{"compound": "Ga1 In1 Li2 O4", "space_group": "P3̄m1", "method": "MACE-MPA-0 (machine-learned potential)", "volume [A^3/atom]": 12.6}
{"compound": "Ca3NSb", "space_group": "Pm-3m", "method": "DFT (PBE)", "a-axis length [angstrom]": 4.874, "crystallographic density D_x [g/cm3]": 3.672, "mean nearest-neighbour distance [angstrom]": 2.639, "average distance from Ca to its 2 nearest neighbors [angstrom]": 2.437, "lab value": "a = 4.854 Å (powder X-ray diffraction)"}
{"compound": "F1 H4 N1", "space_group": "P6₃mc", "system": "O_N, 12.5% O", "method": "DFT (r2SCAN)", "theoretical largest energy gap near the Fermi level [eV]": 6.252, "theoretical E_LUMO − E_HOMO [eV]": 0.000}
{"compound": "beta-indium monoselenide", "system": "2D form, 3 layers", "method": "r2SCAN+D3(BJ)-ATM", "CBM effective mass [m0]": 0.16}
{"compound": "Br1 Cd1 Cl1", "space_group": "Cm", "method": "r2SCAN+D4", "maximum phonon frequency at Γ (simulation cell) [cm-1]": 214.2}
{"compound": "bismuth(III) sulfide", "system": "Sb_S (3-fold site) in a sheet, 1 in 18", "method": "DFT (r2SCAN)", "theoretical largest energy gap near the Fermi level [eV]": 0.886, "theoretical E_LUMO − E_HOMO [eV]": 0.886}
{"compound": "bridgmanite (MgSiO3)", "space_group": "Pnma", "system": "(001) surface, 9.5 Å film", "method": "PET-OMat-S (machine-learned potential)", "specific surface energy [J/m2]": 1.26}
{"compound": "Au1 Ga1 Li2", "space_group": "F4̄3m", "system": "Pb_Ga, 12.5% Pb", "method": "DFT (PBEsol)", "a-axis length [angstrom]": 6.230, "mean distance between the dopant and its 8 nearest neighbours [angstrom]": 2.827, "ΔV/V (per-atom volumes) [%]": 2.811}
{"compound": "Ge11 Si1", "space_group": "P3m1", "system": "Tl_Si, 1 in 4", "method": "DFT (PBE)", "remark": "doubtful: the moment doesn't fit the electron count, so bands are partly filled on this k-mesh", "total spin moment m_s of the cell [μB]": 0.666, "maximum atom-resolved spin moment [μB]": 0.040}
{"compound": "GST124", "space_group": "R3̄m", "system": "Sn_Sb, 1 in 8", "method": "PET-MAD-S 1.6 (machine-learned potential)", "substitutional energy [eV]": -0.32}
{"compound": "germanium carbide", "space_group": "P6₃/mmc", "system": "2D form, 2 layers", "method": "DFT (LDA)", "ionization energy [eV]": 5.22}
{"compound": "S", "space_group": "P3221", "system": "Se substituting for S, 1 in 27", "method": "PBE+D3(BJ)", "remark": "doubtful: it includes the strain energy of another functional's geometry", "substitutional energy [eV]": 0.31}